formula; space group; case; functional; remark; result; measured
SSe₅Sn₃; R3, no. 146; strained +2.4% in shear between [11̄00] and [112̄0]; GW (G0W0@HSE06); -; theoretical band gap 1.54 eV; unstrained SSe5Sn3 (alloy, P-3m1): optical gap 1.41 eV (300 K, piezoreflectance)
Cd₅MgTe₆; P3m1, no. 156; -; GGA-PBEsol; -; volume 34.1 Å³/atom; -
molybdenum dinitride (MoN₂); P6̄m2, no. 187; -; PET-OMat-S+D3(BJ) (machine-learned potential); -; volume 9.4 Å³/atom; -
Hg4S2SeTe; I-4; -; GGA-PBEsol; -; "elastic constant C44 21.98 GPa; Poisson's ratio (Hill average) 0.374; longitudinal speed of sound in a polycrystal 3.023 km/s; transverse speed of sound in a polycrystal 1.358 km/s; elastic Debye temperature 149.6 K"; -
CuSbSr; P6̄m2, no. 187; -; r²SCAN; -; "density of states within about 0.2 eV of the Fermi level 0.218 states/eV per atom; mean Fermi velocity 3.681 10⁵ m/s; Drude plasma energy (mean over directions) 1.834 eV; Drude plasma energy (in the basal plane) 2.036 eV; Drude plasma energy (along c) 1.343 eV; resistivity times mean free path, ρλ (mean over directions) 68.46 10⁻¹⁶ Ω m²"; -
AlGa₄In₂N₇; Imm2, no. 44; -; GFN1-xTB (tight binding); without LO-TO splitting; top optical phonon 518 cm-1; -
In₂Te; C2/m, no. 12; -; LDA; "doubtful; without LO-TO splitting"; top optical phonon 116 cm-1; -
titanium disulfide (TiS₂); P4₂/mnm, no. 136; -; PET-MAD-S 1.6 (machine-learned potential); -; volume 19.5 Å³/atom; TiS2 (C2/m): volume 39.12 Å³/atom (diffraction)
Hg₂PdY₃; P3̄m1, no. 164; -; r²SCAN; -; density of states within about 0.2 eV of the Fermi level 0.487 states/eV per atom; -
SnTi₃; Pm3̄m, no. 221; under uniaxial strain of +1% in the [111] direction; GGA-PBEsol; -; theoretical band gap 0.00 eV; -
CuF3; P6322; -; GGA-PBEsol; without LO-TO splitting; top optical phonon 519 cm-1; -
Na3UO4; I4/mmm; -; r²SCAN; -; energy of formation -2.64 eV/atom; Na3UO4 (cubic): formation enthalpy -2023.8 kJ/mol (298 K)